When Bi3(TeO6)(BO3) in P6_3, no. 173 (on the r2SCAN structure) is calculated with evGW0, the calculated least direct gap is 4.79 eV.
As measured, CdCr2Se4 (Fd-3m) has an optical gap of 1.32 eV (spinel, absorption edge). When spinel CdCr2Se4 in Fd-3m (on the r2SCAN structure) is calculated with B3LYP, the calculated band gap is 1.71 eV.
As measured, V2AlC (P63/mmc) has a = 2.913, c = 13.14 Å (H phase (Cr2AlC type)). When V2AlC MAX phase in P6_3/mmc, no. 194 is calculated with LDA, the lattice constant a is 2.857 Å and the lattice constant c is 12.895 Å.
As measured, MgB2 (P6/mmm) has a volume of 9.68 Å³/atom (diffraction). When AlB2-type MgB2 in P6/mmm, no. 191 is calculated with optB88-vdW, the volume is 9.6 Å³/atom.